monoclinic Ga$_2$Al$_4$N$_3$As$_3$ [Cm], -0.8% uniaxial deformation along [100] by HISS → cell volume per atom 15.7 A^3/atom
hexagonal AuIrO$_2$ [P6$_3$/mmc] by LAK → cell volume per atom 13.9 A^3/atom
rhombohedral RaPdCl$_6$ [R$\bar{3}$m] by PET-MAD-S 1.6 (machine-learned potential) → cell volume per atom 27.1 A^3/atom
tetragonal MgLaSn [P4/nmm] by DFT-r2SCAN → cell volume per atom 28.5 A^3/atom
orthorhombic ordered Hf$_{1.5}$Ti$_{0.5}$CN [Pmm2] by optB88-vdW → cell volume per atom 11.7 A^3/atom
orthorhombic ordered Hg$_{0.25}$Zn$_{0.75}$Se [Amm2] by DFT-r2SCAN → cell volume per atom 24.3 A^3/atom
hexagonal Ti$_2$VC [P6$_3$/mmc] by WC → cell volume per atom 13.0 A^3/atom
orthorhombic RuWO$_5$ [Amm2] by DFT-r2SCAN → cell volume per atom 12.8 A^3/atom
RuNiAgAl2 [I4mm], +1.5% biaxial strain in the (001) plane by DFT-PBEsol → cell volume per atom 13.6 A^3/atom
tetragonal AgAuAl$_2$S$_4$ [I$\bar{4}$] by DFT-PBEsol → cell volume per atom 20.5 A^3/atom
antifluorite Mg2Ge [Fm-3m] by DFT-r2SCAN → cell volume per atom 21.5 A^3/atom
tetragonal Ir$_2$PdZn$_4$ [I4/mmm] by BEEF-vdW → cell volume per atom 15.9 A^3/atom
tetragonal KIn$_2$ClBr$_2$ [I4/mmm] by DFT-r2SCAN → cell volume per atom 35.0 A^3/atom
orthorhombic Na$_2$CuBi [Cmcm] by DFT-PBEsol → cell volume per atom 25.1 A^3/atom
Li3Sb [Fm-3m] by DFT (LDA) → cell volume per atom 16.4 A^3/atom [experimental value: volume = 17.64 Å³/atom (diffraction)]
cubic V$_7$Ru [Im$\bar{3}$m] by DFT-r2SCAN → cell volume per atom 13.2 A^3/atom
monoclinic SrH$_4$O$_2$Br$_2$ [C2/m] by DFT-HSE06 → cell volume per atom 21.7 A^3/atom
Ba3OS2 [P-3m1] by DFT-PBEsol → cell volume per atom 27.6 A^3/atom
monoclinic TiNbSe$_4$ [P2/m] by HSE06+D3(BJ) → cell volume per atom 20.0 A^3/atom
tetragonal NiPtCu$_8$ [P4/m], -0.8% (001) biaxial strain by DFT-HSE06 → cell volume per atom 12.1 A^3/atom
monoclinic Na$_2$TlInBr$_4$ [P2/m], +1.5% uniaxial deformation along [100] by N12 → cell volume per atom 31.5 A^3/atom
orthorhombic TiZr$_2$Ag [Cmmm] by DFT-HSE06 → cell volume per atom 20.2 A^3/atom
tetragonal GeS$_2$ [I4/mcm] by PET-OMat-S (machine-learned potential) → cell volume per atom 19.6 A^3/atom [experimental value: GeS2 (I-42d): volume = 22.88 Å³/atom (diffraction)]
rhombohedral Na$_2$LiRhCl$_6$ [R3], -0.8% uniaxial deformation along [0001] by vdW-DF → cell volume per atom 25.0 A^3/atom
orthorhombic Zr$_3$NiO [Cmcm] by DFT-HSE06 → cell volume per atom 15.9 A^3/atom
Tl2HfCl2Br4 [C2/m] by DFT (LDA) → cell volume per atom 27.4 A^3/atom
tetragonal CdZn$_2$STe$_2$ [I$\bar{4}$m2], -1.5% uniaxial deformation along [001] by DFT-HSE06 → cell volume per atom 27.5 A^3/atom
monoclinic Sr$_4$PtPd [C2/m] by HISS → cell volume per atom 40.5 A^3/atom
rhombohedral CdCN$_2$ [R$\bar{3}$m] by DFT (LDA) → cell volume per atom 12.6 A^3/atom [experimental value: volume = 13.10 Å³/atom (diffraction)]
rhombohedral NaGaSe$_2$ [R$\bar{3}$m] by DFT-r2SCAN (remark: doubtful) → cell volume per atom 21.5 A^3/atom
LaCuO2 [P63/mmc] by WC → cell volume per atom 17.8 A^3/atom [experimental value: LaCuO2 (R-3m): volume = 18.10 Å³/atom (diffraction)]
trigonal ordered In$_{0.5}$Al$_{0.5}$N [P3m1] by DFT-r2SCAN → cell volume per atom 12.9 A^3/atom